Compound, Symmetry, Case, Theory, Remark, Result, observed
YBiTeO6, #19, temperature: 300, Boltzmann equation in r2SCAN, -, "isotropic average of the lattice thermal conductivity at 300 K at the r2SCAN level 1.7 W m-1 K-1; smallest principal value of the lattice thermal conductivity tensor at 300 K from the Boltzmann transport equation with r²SCAN 1.28 W m-1 K-1; lattice thermal conductivity anisotropy ratio κ_max/κ_min at 300 K (BTE, r2SCAN) 1.59; r2SCAN average phonon linewidth-to-frequency ratio at 300 K 2.6 %; fraction of the phonon thermal conductivity carried by interband tunneling at 300 K (r2SCAN BTE) 21.54 %", -
ZnGaGeN3, #4, temperature: 300, Boltzmann equation in r2SCAN, -, "isotropic average of the lattice thermal conductivity at 300 K at the r2SCAN level 79.0 W m-1 K-1; smallest principal value of the lattice thermal conductivity tensor at 300 K from the Boltzmann transport equation with r²SCAN 72.76 W m-1 K-1; lattice thermal conductivity anisotropy ratio κ_max/κ_min at 300 K (BTE, r2SCAN) 1.17; average phonon linewidth-to-frequency ratio at 300 K from the Boltzmann transport equation with r2SCAN 0.45 %; fraction of the phonon thermal conductivity carried by interband tunneling at 300 K (r2SCAN BTE) 0.41 %", -
NaLuF4, #147, temperature: 300, Boltzmann equation in r2SCAN, -, "isotropic average of the lattice thermal conductivity at 300 K at the r2SCAN level 2.17 W m-1 K-1; smallest principal value of the lattice thermal conductivity tensor at 300 K from the Boltzmann transport equation with r²SCAN 2.13 W m-1 K-1; lattice thermal conductivity anisotropy ratio κ_max/κ_min at 300 K (BTE, r2SCAN) 1.06; r2SCAN average phonon linewidth-to-frequency ratio at 300 K 4.1 %", -
ZrAuTl, F-43m, temperature: 300, Boltzmann equation in r2SCAN, -, "isotropic average of the lattice thermal conductivity at 300 K at the r2SCAN level 8.94 W m-1 K-1; smallest principal value of the lattice thermal conductivity tensor at 300 K from the Boltzmann transport equation with r²SCAN 8.94 W m-1 K-1; lattice thermal conductivity anisotropy ratio κ_max/κ_min at 300 K (BTE, r2SCAN) 1.00; average phonon linewidth-to-frequency ratio at 300 K from the Boltzmann transport equation with r2SCAN 1.10 %; fraction of the phonon thermal conductivity carried by interband tunneling at 300 K (r2SCAN BTE) 1.00 %", -
RuBeSi, #43, temperature: 300, Boltzmann equation in r2SCAN, -, "isotropic average of the lattice thermal conductivity at 300 K at the r2SCAN level 24.3 W m-1 K-1; smallest principal value of the lattice thermal conductivity tensor at 300 K from the Boltzmann transport equation with r²SCAN 20.86 W m-1 K-1; lattice thermal conductivity anisotropy ratio κ_max/κ_min at 300 K (BTE, r2SCAN) 1.32; average phonon linewidth-to-frequency ratio at 300 K from the Boltzmann transport equation with r2SCAN 0.66 %; fraction of the phonon thermal conductivity carried by interband tunneling at 300 K (r2SCAN BTE) 0.92 %", -
Be12Sn2O15, #156, temperature: 300, Boltzmann equation in r2SCAN, -, isotropic average of the lattice thermal conductivity at 300 K at the r2SCAN level 16.54 W m-1 K-1; r2SCAN average phonon linewidth-to-frequency ratio at 300 K 0.6 %; fraction of the phonon thermal conductivity carried by interband tunneling at 300 K (r2SCAN BTE) 4.19 %, -
LiMg2GaTe4, #121, temperature: 300, Boltzmann equation in r2SCAN, -, "isotropic average of the lattice thermal conductivity at 300 K at the r2SCAN level 7.1 W m-1 K-1; smallest principal value of the lattice thermal conductivity tensor at 300 K from the Boltzmann transport equation with r²SCAN 6.39 W m-1 K-1; lattice thermal conductivity anisotropy ratio κ_max/κ_min at 300 K (BTE, r2SCAN) 1.31; average phonon linewidth-to-frequency ratio at 300 K from the Boltzmann transport equation with r2SCAN 1.12 %; fraction of the phonon thermal conductivity carried by interband tunneling at 300 K (r2SCAN BTE) 0.97 %", -
zircon-type HfSiO4, -, temperature: 300, Boltzmann equation in r2SCAN, -, "isotropic average of the lattice thermal conductivity at 300 K at the r2SCAN level 20.3 W m-1 K-1; smallest principal value of the lattice thermal conductivity tensor at 300 K from the Boltzmann transport equation with r²SCAN 19.33 W m-1 K-1; lattice thermal conductivity anisotropy ratio κ_max/κ_min at 300 K (BTE, r2SCAN) 1.15; average phonon linewidth-to-frequency ratio at 300 K from the Boltzmann transport equation with r2SCAN 1.00 %; fraction of the phonon thermal conductivity carried by interband tunneling at 300 K (r2SCAN BTE) 1.60 %", "thermal conductivity = 13.3 W/(m K) (polycrystal, 97.6% dense, 303 K, laser flash and hot disk)"
Si3Te5Se, P21/c, temperature: 300, Boltzmann equation in r2SCAN, -, "isotropic average of the lattice thermal conductivity at 300 K at the r2SCAN level 0.83 W m-1 K-1; smallest principal value of the lattice thermal conductivity tensor at 300 K from the Boltzmann transport equation with r²SCAN 0.59 W m-1 K-1; lattice thermal conductivity anisotropy ratio κ_max/κ_min at 300 K (BTE, r2SCAN) 1.64; average phonon linewidth-to-frequency ratio at 300 K from the Boltzmann transport equation with r2SCAN 1.01 %; fraction of the phonon thermal conductivity carried by interband tunneling at 300 K (r2SCAN BTE) 13.65 %", -
CsAlSeS, #14, temperature: 300, Boltzmann equation in r2SCAN, -, "isotropic average of the lattice thermal conductivity at 300 K at the r2SCAN level 0.95 W m-1 K-1; smallest principal value of the lattice thermal conductivity tensor at 300 K from the Boltzmann transport equation with r²SCAN 0.34 W m-1 K-1; lattice thermal conductivity anisotropy ratio κ_max/κ_min at 300 K (BTE, r2SCAN) 6.11; average phonon linewidth-to-frequency ratio at 300 K from the Boltzmann transport equation with r2SCAN 3.80 %; fraction of the phonon thermal conductivity carried by interband tunneling at 300 K (r2SCAN BTE) 12.00 %", -
MgAl2SiAs4, I-4, temperature: 300, Boltzmann equation in r2SCAN, -, "isotropic average of the lattice thermal conductivity at 300 K at the r2SCAN level 35.5 W m-1 K-1; smallest principal value of the lattice thermal conductivity tensor at 300 K from the Boltzmann transport equation with r²SCAN 32.31 W m-1 K-1; lattice thermal conductivity anisotropy ratio κ_max/κ_min at 300 K (BTE, r2SCAN) 1.15; average phonon linewidth-to-frequency ratio at 300 K from the Boltzmann transport equation with r2SCAN 0.39 %; fraction of the phonon thermal conductivity carried by interband tunneling at 300 K (r2SCAN BTE) 0.20 %", -
Cs4BiSb3, #4, temperature: 300, Boltzmann equation in r2SCAN, -, "isotropic average of the lattice thermal conductivity at 300 K at the r2SCAN level 0.23 W m-1 K-1; smallest principal value of the lattice thermal conductivity tensor at 300 K from the Boltzmann transport equation with r²SCAN 0.18 W m-1 K-1; lattice thermal conductivity anisotropy ratio κ_max/κ_min at 300 K (BTE, r2SCAN) 1.82; average phonon linewidth-to-frequency ratio at 300 K from the Boltzmann transport equation with r2SCAN 4.70 %; fraction of the phonon thermal conductivity carried by interband tunneling at 300 K (r2SCAN BTE) 28.85 %", -
ZnBe4Te4Se, #160, temperature: 300, Boltzmann equation in r2SCAN, -, "isotropic average of the lattice thermal conductivity at 300 K at the r2SCAN level 28.2 W m-1 K-1; smallest principal value of the lattice thermal conductivity tensor at 300 K from the Boltzmann transport equation with r²SCAN 18.43 W m-1 K-1; lattice thermal conductivity anisotropy ratio κ_max/κ_min at 300 K (BTE, r2SCAN) 1.79; average phonon linewidth-to-frequency ratio at 300 K from the Boltzmann transport equation with r2SCAN 0.40 %; fraction of the phonon thermal conductivity carried by interband tunneling at 300 K (r2SCAN BTE) 0.00 %", -
Be2PdS3, #131, temperature: 300, Boltzmann equation in r2SCAN, -, "isotropic average of the lattice thermal conductivity at 300 K at the r2SCAN level 48.2 W m-1 K-1; smallest principal value of the lattice thermal conductivity tensor at 300 K from the Boltzmann transport equation with r²SCAN 17.19 W m-1 K-1; lattice thermal conductivity anisotropy ratio κ_max/κ_min at 300 K (BTE, r2SCAN) 3.70; average phonon linewidth-to-frequency ratio at 300 K from the Boltzmann transport equation with r2SCAN 0.35 %; fraction of the phonon thermal conductivity carried by interband tunneling at 300 K (r2SCAN BTE) 0.37 %", -
TiSn3O8, #65, temperature: 300, Boltzmann equation in r2SCAN, -, "isotropic average of the lattice thermal conductivity at 300 K at the r2SCAN level 22.6 W m-1 K-1; smallest principal value of the lattice thermal conductivity tensor at 300 K from the Boltzmann transport equation with r²SCAN 18.65 W m-1 K-1; lattice thermal conductivity anisotropy ratio κ_max/κ_min at 300 K (BTE, r2SCAN) 1.44; average phonon linewidth-to-frequency ratio at 300 K from the Boltzmann transport equation with r2SCAN 1.30 %; fraction of the phonon thermal conductivity carried by interband tunneling at 300 K (r2SCAN BTE) 2.00 %", -
LaHfSi4C2N5, #36, temperature: 300, Boltzmann equation in r2SCAN, -, "isotropic average of the lattice thermal conductivity at 300 K at the r2SCAN level 4.47 W m-1 K-1; smallest principal value of the lattice thermal conductivity tensor at 300 K from the Boltzmann transport equation with r²SCAN 4.04 W m-1 K-1; lattice thermal conductivity anisotropy ratio κ_max/κ_min at 300 K (BTE, r2SCAN) 1.18; r2SCAN average phonon linewidth-to-frequency ratio at 300 K 1.4 %; fraction of the phonon thermal conductivity carried by interband tunneling at 300 K (r2SCAN BTE) 8.45 %", -
BeSi3As2, #119, temperature: 300, Boltzmann equation in r2SCAN, -, "isotropic average of the lattice thermal conductivity at 300 K at the r2SCAN level 74.3 W m-1 K-1; smallest principal value of the lattice thermal conductivity tensor at 300 K from the Boltzmann transport equation with r²SCAN 51.83 W m-1 K-1; lattice thermal conductivity anisotropy ratio κ_max/κ_min at 300 K (BTE, r2SCAN) 1.65; average phonon linewidth-to-frequency ratio at 300 K from the Boltzmann transport equation with r2SCAN 0.29 %; fraction of the phonon thermal conductivity carried by interband tunneling at 300 K (r2SCAN BTE) 0.07 %", -
Be2SiS4, #82, temperature: 300, Boltzmann equation in r2SCAN, -, "isotropic average of the lattice thermal conductivity at 300 K at the r2SCAN level 34.6 W m-1 K-1; smallest principal value of the lattice thermal conductivity tensor at 300 K from the Boltzmann transport equation with r²SCAN 31.40 W m-1 K-1; lattice thermal conductivity anisotropy ratio κ_max/κ_min at 300 K (BTE, r2SCAN) 1.15; average phonon linewidth-to-frequency ratio at 300 K from the Boltzmann transport equation with r2SCAN 0.45 %; fraction of the phonon thermal conductivity carried by interband tunneling at 300 K (r2SCAN BTE) 0.25 %", -
Ge9Si, Imm2, temperature: 300, Boltzmann equation in r2SCAN, -, "isotropic average of the lattice thermal conductivity at 300 K at the r2SCAN level 41.9 W m-1 K-1; smallest principal value of the lattice thermal conductivity tensor at 300 K from the Boltzmann transport equation with r²SCAN 34.38 W m-1 K-1; lattice thermal conductivity anisotropy ratio κ_max/κ_min at 300 K (BTE, r2SCAN) 1.44; average phonon linewidth-to-frequency ratio at 300 K from the Boltzmann transport equation with r2SCAN 0.39 %; fraction of the phonon thermal conductivity carried by interband tunneling at 300 K (r2SCAN BTE) 0.55 %", -
CsNbO3, #14, temperature: 300, Boltzmann equation in r2SCAN, -, "isotropic average of the lattice thermal conductivity at 300 K at the r2SCAN level 0.87 W m-1 K-1; smallest principal value of the lattice thermal conductivity tensor at 300 K from the Boltzmann transport equation with r²SCAN 0.56 W m-1 K-1; lattice thermal conductivity anisotropy ratio κ_max/κ_min at 300 K (BTE, r2SCAN) 2.63; average phonon linewidth-to-frequency ratio at 300 K from the Boltzmann transport equation with r2SCAN 3.20 %; fraction of the phonon thermal conductivity carried by interband tunneling at 300 K (r2SCAN BTE) 28.00 %", -
NaIO3, #62, temperature: 300, Boltzmann equation in r2SCAN, -, "isotropic average of the lattice thermal conductivity at 300 K at the r2SCAN level 1.57 W m-1 K-1; smallest principal value of the lattice thermal conductivity tensor at 300 K from the Boltzmann transport equation with r²SCAN 1.49 W m-1 K-1; lattice thermal conductivity anisotropy ratio κ_max/κ_min at 300 K (BTE, r2SCAN) 1.14; average phonon linewidth-to-frequency ratio at 300 K from the Boltzmann transport equation with r2SCAN 4.20 %; fraction of the phonon thermal conductivity carried by interband tunneling at 300 K (r2SCAN BTE) 19.00 %", -
Be4SiAs2Se3, I-4m2, temperature: 300, Boltzmann equation in r2SCAN, -, "isotropic average of the lattice thermal conductivity at 300 K at the r2SCAN level 74.4 W m-1 K-1; smallest principal value of the lattice thermal conductivity tensor at 300 K from the Boltzmann transport equation with r²SCAN 49.81 W m-1 K-1; lattice thermal conductivity anisotropy ratio κ_max/κ_min at 300 K (BTE, r2SCAN) 1.74; average phonon linewidth-to-frequency ratio at 300 K from the Boltzmann transport equation with r2SCAN 0.23 %; fraction of the phonon thermal conductivity carried by interband tunneling at 300 K (r2SCAN BTE) 0.21 %", -
Na7BiMg2HgTeO12, #3, temperature: 300, Boltzmann equation in r2SCAN, -, isotropic average of the lattice thermal conductivity at 300 K at the r2SCAN level 2.27 W m-1 K-1; r2SCAN average phonon linewidth-to-frequency ratio at 300 K 2.9 %; fraction of the phonon thermal conductivity carried by interband tunneling at 300 K (r2SCAN BTE) 18.51 %, -
half-Heusler YNiBi, #216, temperature: 300, Boltzmann equation in r2SCAN, -, "isotropic average of the lattice thermal conductivity at 300 K at the r2SCAN level 7.39 W m-1 K-1; smallest principal value of the lattice thermal conductivity tensor at 300 K from the Boltzmann transport equation with r²SCAN 7.39 W m-1 K-1; lattice thermal conductivity anisotropy ratio κ_max/κ_min at 300 K (BTE, r2SCAN) 1.00; average phonon linewidth-to-frequency ratio at 300 K from the Boltzmann transport equation with r2SCAN 0.77 %; fraction of the phonon thermal conductivity carried by interband tunneling at 300 K (r2SCAN BTE) 0.91 %", -
KAl3GeSb2, #58, temperature: 300, Boltzmann equation in r2SCAN, -, "isotropic average of the lattice thermal conductivity at 300 K at the r2SCAN level 5.42 W m-1 K-1; smallest principal value of the lattice thermal conductivity tensor at 300 K from the Boltzmann transport equation with r²SCAN 2.61 W m-1 K-1; lattice thermal conductivity anisotropy ratio κ_max/κ_min at 300 K (BTE, r2SCAN) 3.27; average phonon linewidth-to-frequency ratio at 300 K from the Boltzmann transport equation with r2SCAN 0.77 %; fraction of the phonon thermal conductivity carried by interband tunneling at 300 K (r2SCAN BTE) 2.07 %", -
KCaVO4, #2, temperature: 300, Boltzmann equation in r2SCAN, -, "isotropic average of the lattice thermal conductivity at 300 K at the r2SCAN level 1.05 W m-1 K-1; smallest principal value of the lattice thermal conductivity tensor at 300 K from the Boltzmann transport equation with r²SCAN 0.79 W m-1 K-1; lattice thermal conductivity anisotropy ratio κ_max/κ_min at 300 K (BTE, r2SCAN) 1.82; average phonon linewidth-to-frequency ratio at 300 K from the Boltzmann transport equation with r2SCAN 5.45 %; fraction of the phonon thermal conductivity carried by interband tunneling at 300 K (r2SCAN BTE) 40.61 %", -
ZnTcO3, #29, temperature: 300, Boltzmann equation in r2SCAN, without scattering by spins, "isotropic average of the lattice thermal conductivity at 300 K at the r2SCAN level 3.63 W m-1 K-1; smallest principal value of the lattice thermal conductivity tensor at 300 K from the Boltzmann transport equation with r²SCAN 3.53 W m-1 K-1; lattice thermal conductivity anisotropy ratio κ_max/κ_min at 300 K (BTE, r2SCAN) 1.08", -
ThAsH, P-6m2, temperature: 300, Boltzmann equation in r2SCAN, -, "isotropic average of the lattice thermal conductivity at 300 K at the r2SCAN level 24.7 W m-1 K-1; smallest principal value of the lattice thermal conductivity tensor at 300 K from the Boltzmann transport equation with r²SCAN 21.69 W m-1 K-1; lattice thermal conductivity anisotropy ratio κ_max/κ_min at 300 K (BTE, r2SCAN) 1.21; average phonon linewidth-to-frequency ratio at 300 K from the Boltzmann transport equation with r2SCAN 0.35 %; fraction of the phonon thermal conductivity carried by interband tunneling at 300 K (r2SCAN BTE) 0.04 %", -
Ru2HfSi, #225, temperature: 300, Boltzmann equation in r2SCAN, -, "isotropic average of the lattice thermal conductivity at 300 K at the r2SCAN level 16.0 W m-1 K-1; smallest principal value of the lattice thermal conductivity tensor at 300 K from the Boltzmann transport equation with r²SCAN 16.04 W m-1 K-1; lattice thermal conductivity anisotropy ratio κ_max/κ_min at 300 K (BTE, r2SCAN) 1.00; average phonon linewidth-to-frequency ratio at 300 K from the Boltzmann transport equation with r2SCAN 0.57 %; fraction of the phonon thermal conductivity carried by interband tunneling at 300 K (r2SCAN BTE) 0.83 %", -
Ga3Rh5O12, #146, temperature: 300, Boltzmann equation in r2SCAN, -, "isotropic average of the lattice thermal conductivity at 300 K at the r2SCAN level 19.6 W m-1 K-1; smallest principal value of the lattice thermal conductivity tensor at 300 K from the Boltzmann transport equation with r²SCAN 18.11 W m-1 K-1; lattice thermal conductivity anisotropy ratio κ_max/κ_min at 300 K (BTE, r2SCAN) 1.12; average phonon linewidth-to-frequency ratio at 300 K from the Boltzmann transport equation with r2SCAN 0.98 %; fraction of the phonon thermal conductivity carried by interband tunneling at 300 K (r2SCAN BTE) 1.93 %", -
wurtzite BeSe, -, temperature: 300, Boltzmann equation in r2SCAN, -, "isotropic average of the lattice thermal conductivity at 300 K at the r2SCAN level 81.1 W m-1 K-1; smallest principal value of the lattice thermal conductivity tensor at 300 K from the Boltzmann transport equation with r²SCAN 80.32 W m-1 K-1; lattice thermal conductivity anisotropy ratio κ_max/κ_min at 300 K (BTE, r2SCAN) 1.02; average phonon linewidth-to-frequency ratio at 300 K from the Boltzmann transport equation with r2SCAN 0.21 %; fraction of the phonon thermal conductivity carried by interband tunneling at 300 K (r2SCAN BTE) 0.03 %", -
Ta2V4O9, P-3c1, temperature: 300, Boltzmann equation in r2SCAN, without scattering by spins, "isotropic average of the lattice thermal conductivity at 300 K at the r2SCAN level 12.3 W m-1 K-1; smallest principal value of the lattice thermal conductivity tensor at 300 K from the Boltzmann transport equation with r²SCAN 11.71 W m-1 K-1; lattice thermal conductivity anisotropy ratio κ_max/κ_min at 300 K (BTE, r2SCAN) 1.15", -